| formula | space group | system | functional | remark | result | measured |
|---|---|---|---|---|---|---|
| CdZnSe2 | P3m1 | - | PBE | - | calculated minimum direct energy gap 0.724 eV | CdZnSe2 (alloy, F-43m): band gap 2.1 eV (experimental value quoted from Adachi's 2009 compilation) |
| In<sub>4</sub>Te<sub>3</sub> | R-3m | neutral In vacancy (VIn) (next to 3 In and 3 Te), in the indium-rich limit, using a cell of 28 atoms | PBEsol | doubtful | defect formation energy 0.6 eV | - |